Calculations on open-framework elemental silicon (Si24) (+1% biaxial strain parallel to (010)) with r²SCAN yield a V/N of 22.1 A^3/atom. In the lab, unstrained Si (Fd-3m) shows a volume of 20.02 Å³/atom (298 K, diffraction).
With PBEsol+D3(BJ), we obtain for Cu2ZnSnS4 [I-4] (-4.5% uniaxial strain along [001]) a V/N of 18.8 A^3/atom. Experiment gives unstrained Cu2ZnSnS4 (I-4) a volume of 20.02 Å³/atom (293 K, diffraction).
With HSE03, we obtain for MgLaIrGe₂ [I-4m2] a V/N of 19.6 A^3/atom.
With MACE-MPA-0 (machine-learned potential), we obtain for Na₂H₂ClF₃ [Pm] a V/N of 15.3 A^3/atom.
With PBEsol, we obtain for Pb4SSe3 [R-3m] a V/N of 27.7 A^3/atom.
With PBEsol+D3(BJ), we obtain for Sb₂Se₂Te [R-3m] a V/N of 26.4 A^3/atom. Experimentally, Sb2Se2Te (R3m) has a volume of 28.79 Å³/atom (diffraction).
With PBEsol, we obtain for GeSi3 [R3m] (+0.8% biaxial strain in the (0001) plane) a V/N of 20.9 A^3/atom.
With PBEsol, we obtain for BaY2S2Se2 [Cccm] a V/N of 30.5 A^3/atom.
With PBEsol, we obtain for Zr4GeSi [I422] (-1.5% biaxial strain in the (100) plane) a V/N of 18.8 A^3/atom.
With r²SCAN+rVV10, we obtain for V₂NiSi₂ [P4/mbm] a V/N of 12.3 A^3/atom.
With MACE-MPA-0 (machine-learned potential), we obtain for Li₂CdSnBr₆ [R3] (+0.75% biaxial strain parallel to (10-10)) a V/N of 28.8 A^3/atom.
Calculations on Ga4PAs3 [Pm] with PBEsol+D3 yield a V/N of 22.1 A^3/atom.
Calculations on LaSc₂In₃N₆ [P3m1] with PBEsol yield a V/N of 12.9 A^3/atom.
Calculations on kesterite-type CZGeS with r²SCAN yield a V/N of 18.5 A^3/atom.
With r²SCAN+D3(BJ), we obtain for LiSe₈ [C2/m] a V/N of 25.3 A^3/atom.
Calculations on NbRhSi [F-43m] with PET-OMAD-S (machine-learned potential) yield a V/N of 16.6 A^3/atom. In experiments on NbRhSi (Pnma), the volume is 14.48 Å³/atom (diffraction).